First-principles data

Task: estimate the PBEsol+D3(BJ) result for Cd3SeTe2 (space group Imm2, No. 44).
Answer: calculated smallest direct gap 0.469 eV

Q: What does PET-MAD-S 1.6 (machine-learned potential) give for Hf2ZrCN2 (space group I4/mmm) (-0.8% biaxial strain in the (001) plane)?
A: The energy relative to the unstrained cell is 2.704 meV/atom and the mean in-plane stress, positive in tension is -4.570 GPa.

Q: What does HSE06@PBE give for W3MoO12 (space group Amm2) (-1% uniaxial strain along [100])?
A: The calculated band gap is 1.99 eV.

Task: estimate the SevenNet-l3i5+D3(BJ) (machine-learned potential) result for 2H-WS2 (space group P63/mmc, No. 194).
Answer: volume 17.5 Å³ per atom
In the lab, it shows a volume of 17.68 Å³/atom (diffraction).